First-principles data

| formula | symmetry | system | experiment | method | remark | result |
|---|---|---|---|---|---|---|
| BiSb₃Ti₄Zr₄ | Amm2, #38 | - | - | LDA | - | calculated VBM–CBM gap 0.00 eV |
| GaSi₂Y₂ | Immm, #71 | - | - | HSE06 | without LO-TO splitting | highest optical phonon frequency at Γ 390 cm-1 |
| Sn3Ge2SiN8 | R3m | at 3 GPa | - | optPBE-vdW | - | volume per atom 11.5 Å3/atom |
| N₄NbRuTi₂ | P3m1, #156 | - | - | r²SCAN | doubtful | basal-plane ρe-ph at 300 K 131.8 micro-ohm cm; c-axis electron-phonon resistivity at 300 K 311.9 micro-ohm cm; e-ph coupling constant 0.946; electronic mean free path at T = 300 K 1.151 nm |
| YAg2In | Fm-3m | - | - | r²SCAN | - | formation energy -0.42 eV/atom |
| Hg2Cd2Se2TeS | P1 | - | - | r²SCAN | doubtful: the gap is so narrow that the bands may be inverted | hole effective mass mh* harmonically averaged over directions 0.093 m₀ |
| AgAu₅Fr₂S₄ | P1̄, #2 | - | - | PBEsol | - | calculated VBM–CBM gap 1.54 eV |
| Cd₂HgSeTe₂ | Cm, #8 | - | - | DSH | - | calculated minimum direct energy gap 1.037 eV |
| rock-salt ScN | Fm-3m | +3% uniaxial strain along [111] | ScN (Fm-3m): highest zone-centre phonon 340.7 cm⁻¹ (film, spectroscopic ellipsometry) | LDA | without LO-TO splitting | highest optical phonon frequency at Γ 307 cm-1 |
| Ca2Ge | Fm-3m | +0.75% biaxial strain in the (001) plane | - | PBEsol | - | calculated VBM–CBM gap 0.49 eV |
| F₂GdO₂Y | C2/m, #12 | - | - | HSE06 | - | largest single-site spin moment (m_max) 6.934 μ_B; alloy formation enthalpy from the R3̄m parent compounds GdOF and YOF 2.374 meV atom⁻¹ |
| CsRbK2Cd4As4 | C2/m | +2.4% uniaxial strain along [001], other dimensions held | - | PBEsol | without LO-TO splitting | highest optical phonon frequency at Γ 189 cm-1 |
| tetrataenite (FeNi) | - | under biaxial strain of +1.5% in the (110) plane, other dimensions fixed | unstrained Fe0.5Ni0.5 (alloy, Fm-3m): saturation moment per atom 1.56 μB (single crystal, 300 K, disordered, volume magnetization) | HSE06 | doubtful: it relaxed to a cell whose proportions differ from the given one's by over 8% | magnetization M 2.07 μ_B/atom |
| MnIrPtAu | Pmmm | - | - | PET-OMat-S (machine-learned potential) | not the ground state | volume per atom 15.3 Å3/atom |
| CdHg₂MgTe₄ | P4̄2m, #111 | - | - | PBEsol | - | formation energy -0.37 eV/atom |
| Zn2SeTe | I-42d | - | - | LDA | - | volume per atom 24.5 Å3/atom |
| rhombohedral BiAlO3 | R3c | - | - | HSE06 | - | calculated minimum direct energy gap 4.106 eV |
| HfO₂ | C2/m, #12 | - | - | AM05 | - | lowest zone-center optical phonon frequency (negative if imaginary) 122.7 cm-1 |
| Ga2AlP2As | P3m1 | - | - | PBEsol+D3(BJ) | without LO-TO splitting | highest optical phonon frequency at Γ 448 cm-1 |
| Ga₂PSb | R3m, #160 | under biaxial strain of +2.4% in the (0001) plane | - | r²SCAN | - | strain energy Es 12.24 meV atom⁻¹; average in-plane stress (σxx + σyy)/2 (tensile > 0) 3.212 GPa |
| AgRhRuZr | F4̄3m, #216 | - | - | LDA | - | DOS within ~0.2 eV of EF 1.071 states/eV per atom; average Fermi velocity 2.584 10⁵ m/s |
| Cd₃MgS₄ | R3m, #160 | under biaxial strain of -1.5% in the (101̄0) plane | - | r²SCAN | - | calculated VBM–CBM gap 1.88 eV |
| CaMgLa2 | Fm-3m | - | - | r²SCAN | - | calculated VBM–CBM gap 0.00 eV |
| Fe₈Ga | I4/mmm, #139 | - | - | r²SCAN+rVV10 | - | volume per atom 11.8 Å3/atom |
| AuI₄K₅ | C2/m, #12 | - | - | HSE06 | - | calculated VBM–CBM gap 3.93 eV |
| Al2Ga2P3As | P3m1 | - | - | LDA | - | calculated VBM–CBM gap 1.33 eV |
| C₂SbTi₄Zn | P6̄m2, #187 | - | - | vdW-DF-cx | - | volume per atom 14.1 Å3/atom |
| Ag₂PbS₄Zn | I4̄, #82 | under biaxial strain of -1.5% in the (001) plane | - | SOGGA | - | volume per atom 22.5 Å3/atom |
| N₅Ta₂Ti₂V | P6̄m2, #187 | - | - | PET-OMat-S (machine-learned potential) | - | G_Hill 199.1 GPa; Hill Young's modulus EH 487.3 GPa; elastic stiffness constant C11 564.0 GPa; elastic stiffness constant C12 141.5 GPa; elastic stiffness constant C13 129.5 GPa; elastic stiffness constant C33 732.7 GPa |
| BiO₆SbSnSr | R3, #146 | - | - | r²SCAN | - | calculated VBM–CBM gap 3.10 eV |
| AgCu₃Ni | Imm2, #44 | under biaxial strain of +1.5% in the (001) plane | - | MS1 | - | DOS within ~0.2 eV of EF 0.447 states/eV per atom |
| WMo6 | R-3m | - | - | r²SCAN | - | room-temperature resistivity 6.1 micro-ohm cm |